[r2SCAN+U ΔSCF, scaled to measurement] Ba2SrSiO5 (I4/mcm) (remark: in a strongly distorted host): estimated lowest 4f→5d absorption energy of Ce³⁺ = 3.02 eV
[PBEsol ΔSCF, scaled to measurement] Li3SrCaPN4 (P2_1): estimated lowest 4f→5d absorption energy of Ce³⁺ = 1.83 eV
[PBEsol ΔSCF, scaled to measurement] NaLiCa2Lu2Si2O8F4 (I4_1/acd): estimated lowest 4f→5d absorption energy of Ce³⁺ = 3.19 eV
[r2SCAN+U ΔSCF, scaled to measurement] NaSr2YMg8N8 (C2/m): estimated lowest 4f→5d absorption energy of Ce³⁺ = 1.96 eV